First-principles data

SnHf2SiO8 (space group P-1, #2) / DFT-HSE06 / calculated VBM–CBM gap: 4.52 eV
InBr (space group Cmcm), (010) surface, 6.0 Å film / DFT-r2SCAN / calculated VBM–CBM gap: 2.69 eV; vs experiment: bulk InBr (Cmcm): band gap 2.13 eV (single crystal, 2 K, wavelength-modulated absorption)
CdBr2, nanosheet / HSE06@PBE / calculated VBM–CBM gap: 4.42 eV
matlockite-type BaFI (space group P4/nmm) / HSE06@PBE / calculated VBM–CBM gap: 5.00 eV
wurtzite ZnS (space group P63mc), (10-10) surface, 9.8 Å film / HSE06@PBE / calculated VBM–CBM gap: 3.51 eV; vs experiment: bulk ZnS (2H, P63mc): band gap 3.91 eV (2 K, gap at Gamma)
AuInTe2 (space group P3m1), (11-20) surface, 4.5 Å film / DFT (LDA) / calculated VBM–CBM gap: 1.41 eV
rock-salt MgO / DFT-PBE / calculated VBM–CBM gap: 4.49 eV; vs experiment: band gap 7.5 eV (rocksalt, approximate value)
RuNiSi2 (space group P4/mmm, #123) / AM05 / calculated VBM–CBM gap: 0.00 eV
TiSi, (001)-oriented slab, about 10 Å thick / PW91 / calculated VBM–CBM gap: 0.00 eV
BaLiAgGeSe4 (space group I-4, #82) / r2SCAN+D3(BJ)-ATM / calculated VBM–CBM gap: 1.13 eV
GeC5Si2 (space group Cm), (010) surface, 7.5 Å film / DFT-PBE / calculated VBM–CBM gap: 0.00 eV
Ti2NbCo4Al5 (space group Pm, #6) / DFT-PBEsol / calculated VBM–CBM gap: 0.00 eV
RuPd2NiGe2 (space group P-4m2, #115), (001)-oriented surface, 6.5 Å film / DFT (LDA) / calculated VBM–CBM gap: 0.00 eV
LiP5 (space group Pna21, #33), (100)-oriented surface, 15.7 Å film / HSE06@PBE / calculated VBM–CBM gap: 1.44 eV
Sc9B3In2Sn (space group P-3m1) / DFT-PBEsol / calculated VBM–CBM gap: 0.00 eV
TiVO4 (space group P21/m, #11) / DFT-PBEsol / calculated VBM–CBM gap: 0.15 eV
TiGeSi (space group P2/c) / DFT-r2SCAN / calculated VBM–CBM gap: 0.00 eV
Bi2Sb2Se3Te3 (space group Pm), sheet, 2 layers / DFT (LDA) / calculated VBM–CBM gap: 0.29 eV
TaP4 (space group P4/mmm), (101) surface, 10.8 Å film / AM05 / calculated VBM–CBM gap: 0.00 eV
In3GaP4 (space group P-43m, #215) / DFT (LDA) / calculated VBM–CBM gap: 0.36 eV; vs experiment: In0.75Ga0.25P (P63mc): band gap 1.6 eV (nanostructure, 10 K, photoluminescence assigned to band-to-band emission)
ZrGe (space group P63/mmc, #194), (10-10)-oriented surface, 6.6 Å film / DFT-PBEsol / calculated VBM–CBM gap: 0.00 eV; vs experiment: bulk ZrGe (Pnma): band gap 0 eV (metallic, no gap)
MgCdCo4O8 (space group F-43m, #216) / TASK / calculated VBM–CBM gap: 1.42 eV
GaSc3O6 (space group R3, #146) / DFT (LDA) / calculated VBM–CBM gap: 4.23 eV
MgTiO3, (0001)-oriented slab, about 9 Å thick, with Ge for the outermost Ti / DFT-PBE / calculated VBM–CBM gap: 3.46 eV
KLiZnS2 (space group I-4m2, #119), (100)-oriented surface, 3.9 Å film / PBE0@PBE / calculated VBM–CBM gap: 4.42 eV
ZrGeTe (space group P4/nmm, #129), (100)-oriented surface, 3.9 Å film / DFT-HSE06 / calculated VBM–CBM gap: 0.00 eV; vs experiment: bulk ZrGeTe (tetragonal ZrSiS-type (PbFCl-type), P4/nmm): band gap 0 eV (metallic, no gap)
quartz (SiO2) (space group P3221, #154), (0001)-oriented surface, 5.4 Å film / HSE06@PBE / calculated VBM–CBM gap: 5.40 eV; vs experiment: bulk SiO2 (quartz, P3121): band gap 9.0 eV (approximate)
Sn2S3Se (space group Pm, #6), nanosheet, 1 layer / HSE06@PBE / calculated VBM–CBM gap: 1.78 eV
BiSb3Se3STe2, nanosheet / HSEsol / calculated VBM–CBM gap: 1.22 eV
PtSnMoSe6 (space group R3, #146), nanosheet, 2 layers / r2SCAN+rVV10 (remark: doubtful: the cells may differ in a second way, such as a distortion that only some of them made, so their differences needn't come from the stated change) / calculated VBM–CBM gap: 0.40 eV
PdPtSe2S2 (space group P-1, #2), nanosheet, 2 layers / GLLB-SC / calculated VBM–CBM gap: 1.68 eV
Sr3Zr2SnO9 (space group Cmmm, #65) / DFT-PBE / calculated VBM–CBM gap: 3.75 eV